Computed values

Sr5Ga6O14 (Cmc21) was studied in r2SCAN, where its ΔE$_f$ equals -2.6 eV/atom.
Ga$_4$As$_2$O$_9$ (Cccm, orthorhombic) was studied in r2SCAN, where its total magnetic moment per atom equals 0.0 Bohr magnetons per atom.
The (0001) surface of Ti2Ta5W2Hg2B16 (R-3m) was studied in the study of adsorption in HSE06 (starting from r²SCAN's structures), where its oxygen adsorption energy calculated with the HSE06 hybrid functional equals 2.51 eV.
Sc$_5$Hf$_3$O$_9$N$_3$ (R$\bar{3}$, rhombohedral) was studied in HSE06, where its computed band gap E$_g$ equals 3.7 eV.
Within r2SCAN, Ti8C7 (Fm-3m) is found to have a ΔE$_f$ of -1.0 eV/atom.
BeSnP$_2$ (I$\bar{4}$2d, tetragonal) was studied in HSE06 with spin-orbit coupling, where its difference between the direct and fundamental band gaps (HSE06+SOC) equals 0.11 eV and its decrease in the HSE06 bandgap on including SOC equals 0.04 eV.
Zn2SiO4 (I-42d) was studied in r2SCAN, where its bulk modulus B equals 150 GPa.
Within r2SCAN, Ti2SiN (P63/mmc) is found to have a shear modulus of 123 GPa and a modulus of elasticity in tension of 305 GPa.
Ta$_5$Ge$_3$ (I4/mcm, tetragonal) was studied in r2SCAN, where its shear modulus equals 107 GPa and its modulus of elasticity in tension equals 275 GPa.
MnPt$_2$O$_6$ (Pnnm, orthorhombic) was studied in r²SCAN+U, where its ΔE$_f$ equals -1.1 eV/atom.
Within r2SCAN, ordered Hf$_{2.5}$Zr$_{0.5}$S$_4$ (Pm, monoclinic) is found to have a D$_{calc}$ of 7.53 g/cm³, an energy above the convex hull of competing phases of 54 meV per atom, a cohesive energy per atom of 6.08 eV/atom and a DOS(E$_F$) of 0.31 per eV per atom.
Within r²SCAN+rVV10, MgCdTe2 (P-3m1) is found to have an average volume per atom of 27 Å^3/atom.
CsCa2Nb3O10 (P21/c) was studied in r2SCAN, where its D$_{calc}$ equals 4.74 g/cm³, its energy above the convex hull of competing phases equals -8 meV per atom and its cohesive energy per atom equals 6.35 eV/atom.
KTi₃ON₃ (P4/nmm, tetragonal) was studied in r2SCAN, where its computed band gap E$_g$ equals 0.0 eV.
The (331) surface of TaVMo4 (Cmmm) was studied in r2SCAN, where its specific surface energy equals 3.2 J/m^2.
Within HSE06 with spin-orbit coupling where it matters, averaged at 300 K, over all directions, IrSiS (P2$_1$/c, monoclinic) (carriers: holes) is found to have a HSE06 mean hole effective mass m$_h$* of 0.48 mₑ.
Within r²SCAN+rVV10, CaDy2O4 (Fd-3m) is found to have an average electron effective mass of 0.48 mₑ.
Measurements on V2O5 (Pmmn) find an optical gap of 2.31 eV (powder, diffuse reflectance). Within HSE06, vanadium(V) oxide (Pmmn, orthorhombic) is found to have a computed band gap E$_g$ of 3.7 eV.
Within HSE06, InGa2Te3 (C2/m) is found to have a computed band gap E$_g$ of 1.6 eV.
Na$_2$BiNbO$_6$ (R3, rhombohedral) was studied in r2SCAN, where its D$_{calc}$ equals 5.43 g/cm³, its energy above the convex hull of competing phases equals 45 meV per atom and its cohesive energy per atom equals 4.74 eV/atom.
CsPt5Ga8 (P4/mmm) was studied in r2SCAN, where its D$_{calc}$ equals 9.64 g/cm³, its energy above the convex hull of competing phases equals 63 meV per atom, its cohesive energy per atom equals 4.25 eV/atom and its DOS(E$_F$) equals 0.36 per eV per atom.
PdTiCl6 (I4122) was studied in r²SCAN+U, where its computed band gap E$_g$ equals 1.3 eV.
Within HSE06, La$_3$Ga$_3$Mo$_2$O$_{12}$ (Ia$\bar{3}$d, cubic) is found to have a maximum atomic magnetic moment μ$_{max}$ of 1.73 μ_B, a magnetisation μ$_{0M}$ of 0.00 T and an energy change from FM to the most stable non-FM ordering of -6 meV per magnetic atom.
Within r2SCAN, Y$_3$Mg$_2$AlSi$_2$O$_{12}$ garnet (I4$_1$/acd, tetragonal) is found to have a D$_{calc}$ of 4.43 g/cm³, an energy above the convex hull of competing phases of -13 meV per atom and a cohesive energy per atom of 6.59 eV/atom.